tin carbide (SnC) (C2/m, monoclinic) / RPBE / calculated E_gap: 0.00 eV
TiAl4, slab cut parallel to the (001) plane, ~10 Å slab cut parallel to {310} of the cubic parent structure, with Ga occupying the outermost Al sites / PBE+rVV10L / calculated E_gap: 0.00 eV
BiSbTe3 (R3m, rhombohedral), 2D sheet, layer count 1 / HSE06@PBE / calculated E_gap: 1.22 eV
Ca3Sr (Pm-3m), (111) surface, 9.7 Å film / DFT (PBEsol) / calculated E_gap: 0.00 eV
antifluorite magnesium silicide(111) surface, film 11.0 angstroms in thickness / HSE06@PBE / calculated E_gap: 1.00 eV [measured: bulk Mg2Si (antifluorite, Fm-3m): band gap 0.77 eV (0 K, indirect)]
monoclinic molybdenum ditelluride, 2D sheet, layer count 1 / r2SCAN meta-GGA / calculated E_gap: 0.00 eV [measured: MoTe2 (P21/m): band gap 0.01 eV (film, 1 layer, Arrhenius fit of resistance near charge neutrality)]
Li2IrReO6(11-20) surface (R-3, rhombohedral), film 5.1 angstroms in thickness / HSE06@PBE / calculated E_gap: 1.63 eV
WTiC2(10-10) surface (R-3m, rhombohedral), film 3.5 angstroms in thickness / r2SCAN meta-GGA / calculated E_gap: 0.00 eV
ordered Sn0.5Si0.5O2(100) surface (I-4, tetragonal), film 10.5 angstroms in thickness / r2SCAN meta-GGA / calculated E_gap: 3.01 eV
BiSb3Se3Te3 (Cm, monoclinic) / HSE06@PBE (remark: doubtful: the step to a band edge, which was taken from another method's bands, may not hold here) / calculated E_gap: 0.00 eV
TlGaSe2 (I4/mcm), (100) surface, 7.8 Å film / HSE06@PBE / calculated E_gap: 1.32 eV [measured: bulk TlGaSe2 (C2/c): band gap 1.93 eV]
hafnia (HfO2), slab cut parallel to the (001) plane, thickness t ≈ 13 Å / HSE06@PBE / calculated E_gap: 5.38 eV
TiVO4(100) surface (I-4m2, tetragonal), film 3.7 angstroms in thickness / DFT (PBE) / calculated E_gap: 0.00 eV
titanium monosilicide (TiSi) (Cmmm, orthorhombic), (100) face, film 9.0 angstroms in thickness / DFT (PBEsol) / calculated E_gap: 0.00 eV [measured: bulk TiSi (Pnma): band gap 0 eV (metallic, no gap)]
Rb2NiO2 (I4/mmm, tetragonal) / HSE06 hybrid DFT / calculated E_gap: 3.85 eV
In3Al3P3SbAs2 (Pm, monoclinic) / DFT-LDA / calculated E_gap: 0.00 eV
auric oxide (Au2O3) (Fdd2, orthorhombic), (010) face, film 12.8 angstroms in thickness / r2SCAN meta-GGA / calculated E_gap: 0.43 eV
ordered MgSn0.5Si0.5N2 (I-4, tetragonal) / HSE06@PBE / calculated E_gap: 3.22 eV
ordered Na0.5Li0.5Ta0.5Nb0.5O3 (R3, rhombohedral) / DFT (PBE) / calculated E_gap: 4.24 eV
ordered InSe0.5S0.5 (P63mc, hexagonal), 2D sheet, layer count 1 / HSE06@PBE / calculated E_gap: 2.51 eV
ordered Cd0.5Zn0.5S (R3m, rhombohedral) / DFT (PBE) / calculated E_gap: 1.27 eV
γ-Si3N4 (Fd-3m) / HSE06@PBE / calculated E_gap: 4.75 eV [measured: band gap 5.05 eV]
Ag4TiS4 (I-42m), (100) surface, 11.8 Å film / HSE03 / calculated E_gap: 1.52 eV
In2GaAs3 (I-4m2), (100) surface, 4.2 Å film / rev-vdW-DF2 / calculated E_gap: 1.12 eV